DFT results

We ran PET-OMat-S (machine-learned potential) on the platinum palladium nickel germanide Pt2PdNiGe4 (space group #6) and found that its bulk modulus is 130 GPa.

When the calcium silver arsenide CaAgAs (space group #194) (lattice parameters set to SrAgAs values) is calculated with PBE+D3(BJ), the bulk modulus is 38 GPa.

When the gold thallium selenide AuTlSe2 (space group #119) is calculated with DFT (LDA) (remark: doubtful: it relaxed to a cell whose proportions differ from the given one's by over 8%), the bulk modulus is 51 GPa.

We ran EAM (force field) on intermetallic CoCuAl2 (space group #160) (remark: doubtful: it relaxed to a cell whose proportions differ from the given one's by over 8%) and found that its bulk modulus is 88 GPa.

When the calcium barium oxide Ca3BaO (space group #221) is calculated with revPBE+D3(BJ), the bulk modulus is 26 GPa.

We ran GFN1-xTB (tight binding) on zinc-blende InP (space group F-43m) and found that its bulk modulus is 68 GPa. In experiments on it, the bulk modulus is 71.1 GPa.

When the yttrium indium nitride Y2InN3 (space group #164) is calculated with PET-OMat-S (machine-learned potential), the bulk modulus is 152 GPa.

When PdPtSbPb (space group P3m1) is calculated with PET-OMAD-S (machine-learned potential), the bulk modulus is 110 GPa.

When the niobium tungsten oxide NbWO5 (space group #26) is calculated with PET-OMAD-S (machine-learned potential), the bulk modulus is 26 GPa.

When strontium aluminum niobate (space group #123) is calculated with MACE-MPA-0 (machine-learned potential), the bulk modulus is 158 GPa.

We ran SevenNet-l3i5 (machine-learned potential) on ZrTa2Fe (space group P4/mmm) and found that its bulk modulus is 161 GPa.

We ran rev-vdW-DF2 on portlandite (CaH2O2) and found that its bulk modulus is 38 GPa. In the lab, it shows a bulk modulus of 31.6 GPa (single crystal, Brillouin scattering).

We ran PET-OMAD-S (machine-learned potential) on Cd8SSeTe6 (space group #25) and found that its bulk modulus is 43 GPa.

We ran GFN1-xTB (tight binding) on Al2PAs (space group #160) (lattice parameters set to Ga2PAs values) and found that its bulk modulus is 46 GPa.

We ran SevenNet-0 (machine-learned potential) on lutetium tantalate (space group #65) and found that its bulk modulus is 177 GPa.

We ran PET-OMat-S (machine-learned potential) on the lead silicide PbSi2 (space group #156) (lattice parameters set to SnSi2 values) and found that its bulk modulus is 67 GPa.